Simulation summary

* tetragonal Pd6CuSn2 in P42/mnm: r2SCAN meta-GGA formation energy -0.44 eV/atom
* orthorhombic KTaN2 in Pna21: HSE06 hybrid DFT computed band gap 3.49 eV [observed: KTaN2 (Pbca): band gap 2.5 eV (powder, diffuse reflectance)]
* orthorhombic KNaLa2Ag(BO3)3 in Ima2: r2SCAN meta-GGA bulk modulus 87 GPa
* Mn3ZnC in Pm-3m: r2SCAN meta-GGA (remark: the magnetic order is undecided) size of the spin polarisation at Fermi level 13 %, lead of parallel spins over the best other order 2 meV per magnetic atom
* Cs10LiCu4Nb4AsTe20 in C2: r2SCAN+rVV10 volume 38.8 Å³/atom
* cubic potassium metaantimonate (KSbO3) in Pm-3m: HSE06 hybrid DFT computed band gap 0.67 eV
* monoclinic ScTi3Sn7SbO16 in C2/m: DFT (PBEsol) density 5.42 g/cm³, energy above competing phases 25 meV/atom
* triclinic PdZn15P32 in P1: r2SCAN meta-GGA formation energy -0.31 eV/atom
* monoclinic SbP6 in C2/m: r2SCAN+rVV10 shear modulus 19 GPa, Young's modulus 48 GPa
* triclinic Bi5Mo2O11Cl5 in P-1, (001) surface plane: band alignment in G0W0 (on r2SCAN's bands) (remark: from the mean of two faces 0.3 eV apart) ionisation energy by G0W0 9.53 eV, electron affinity by G0W0 at the most stable face 6.04 eV
* monoclinic LiBeB5As in C2/m: r2SCAN+rVV10 density 3.20 g/cm³, energy above competing phases 51 meV/atom, cohesive energy 5.24 eV/atom
* orthorhombic barium fluoride, (001) surface plane: r2SCAN meta-GGA surface energy 0.52 J/m2 [observed: BaF2 (Fm-3m): surface energy 0.28 J/m² (experimental)]